Calculated properties

[vdW-DF3-opt2] orthorhombic AlZn2AgLa (Imm2): density of states within about 0.2 eV of the Fermi level = 0.685 states/eV per atom
[PBEsol] triclinic CsGeTeS2 (P1): energy of formation = -0.6 eV per atom
[PBEsol] tetragonal Ti2Si3C5 (I-4m2): volume = 11 Å³ per atom
[r2SCAN] Na2TlBiIBr5 (P1): hole mass (harmonic mean over directions) = 0.971 m_e, highest zone-centre vibration of the computed cell = 157.8 cm⁻¹, energy of mixing from Na2TlBiI6 and Na2TlBiBr6 in the R3 structure = 6.439 meV/atom
[HSE06] VGa (P21/m): volume = 14 Å³ per atom
[PET-OMat-S (machine-learned potential)] L12 Ni3Pt (Pm-3m): volume = 12 Å³ per atom
[r2SCAN+SOC] tetragonal Pt2TaMgSr (I-4m2): volume = 21 Å³ per atom
[HSE06] rhombohedral ScLuB2O6 (R-3): calculated band gap = 6.6 eV
[HSE06] WO2 (Fm-3m), +1% biaxial strain in the (001) plane, other dimensions held: density of states within about 0.2 eV of the Fermi level = 0.626 states/eV per atom, mean Fermi velocity = 2.066 10⁵ m/s, energy relative to the unstrained cell = -19.68 meV/atom, mean in-plane stress, positive in tension = -1.799 GPa
[r2SCAN+D3(BJ)] monoclinic PtSnS3Se (Pm): lattice constant a = 5.651 Å, lattice constant b = 3.655 Å, lattice constant c = 6.291 Å, density = 6.249 g/cm³, mean distance to the nearest neighbour = 2.439 Å, mean distance from Se to its 3 nearest neighbours = 2.551 Å
[AFQMC] tetragonal AgPN2 (I-42d): cohesive energy = 4.169 eV/atom
[rev-vdW-DF2] orthorhombic AlBNAs (Amm2): bulk modulus = 89 GPa
[HSE06] orthorhombic ordered Ba1.5Ca0.5SnBi (Fmmm): density of states within about 0.4 eV of the Fermi level = 0.430 states/eV per atom, highest zone-centre vibration of the computed cell = 135.5 cm⁻¹
[PBEsol] tetragonal PbSr4S5 (I4/mmm) (remark: without LO-TO splitting): top optical phonon = 253 cm⁻¹
[B3PW91] InAlPSb (Pmm2), at 1 GPa: calculated smallest direct gap = 1.297 eV
[SevenNet-l3i5 (machine-learned potential)] CsIrSe2 (R3m): shear modulus (Hill average) = 22.93 GPa, Young's modulus (Hill average) = 60.91 GPa, elastic constant C11 = 93.83 GPa, elastic constant C12 = 40.41 GPa, elastic constant C13 = 42.62 GPa, elastic constant C33 = 93.26 GPa
[HSE06] orthorhombic Pd2LaAs2 (Fmmm): density of states within about 0.4 eV of the Fermi level = 0.236 states/eV per atom
[r2SCAN] tetragonal Au2BaO2 (I4_1/amd): lattice constant a = 6.007 Å, lattice constant c = 10.61 Å, density = 9.772 g/cm³, mean distance to the nearest neighbour = 2.148 Å, mean distance from Ba to its 2 nearest neighbours = 2.610 Å
[HSE06] cubic InAgPdHf (F-43m): calculated band gap = 0.0 eV
[SevenNet-0 (machine-learned potential)] orthorhombic PtK2O2 (Cmc2_1) (remark: without LO-TO splitting): top optical phonon = 460 cm⁻¹
[r2SCAN+D3(BJ)] monoclinic ordered AlTe0.75S0.25 (Cm): calculated band gap = 1.3 eV
[LDA] tetragonal Ga2PdSc3 (P4/mmm): density of states within about 0.2 eV of the Fermi level = 0.483 states/eV per atom
[PBEsol] BaSrSi (F-43m): bulk modulus = 25 GPa
[PBEsol] hexagonal Ag3Cu (P-6m2): energy of formation = 0.1 eV per atom
[PBEsol] tetragonal AuNiTi2 (P4mm), +2.4% biaxial strain in the (100) plane: density of states within about 0.2 eV of the Fermi level = 0.770 states/eV per atom, mean Fermi velocity = 2.872 10⁵ m/s, energy relative to the unstrained cell = 9.236 meV/atom, mean in-plane stress, positive in tension = 4.114 GPa
[LDA] tetragonal Sn2CuPd3 (P4/mmm): energy of formation = -0.3 eV per atom
[r2SCAN] Ni3Si (Fm-3m): density of states within about 0.2 eV of the Fermi level = 0.644 states/eV per atom, mean Fermi velocity = 4.695 10⁵ m/s
[rVV10] h-BN, +3% shear strain between [0001] and [1-100]: lowest optical phonon at the zone centre (negative if imaginary) = 45.79 cm⁻¹
[PET-MAD-S 1.6 (machine-learned potential)] trigonal ordered ZnS0.625Te0.375 (P3m1): shear modulus (Hill average) = 29.29 GPa, Young's modulus (Hill average) = 75.89 GPa, elastic constant C11 = 102.2 GPa, elastic constant C12 = 44.03 GPa, elastic constant C13 = 35.87 GPa, elastic constant C33 = 121.3 GPa
[r2SCAN] orthorhombic SnMgO3 (Cmcm) (remark: without LO-TO splitting): top optical phonon = 683 cm⁻¹
[HSE06+D3(BJ)] triclinic BiS2 (P-1), on the lattice of BiSe2: calculated band gap = 1.4 eV [measured: unstrained BiS2 (C2/m): optical gap = 1.1 eV (at an unstated temperature, by UV-Vis-NIR spectroscopy)]
[MACE-MPA-0 (machine-learned potential)] Mg4Au4Cd3Ga (P-43m): longitudinal speed of sound in a polycrystal = 2.843 km/s, transverse speed of sound in a polycrystal = 1.120 km/s, elastic Debye temperature = 133.7 K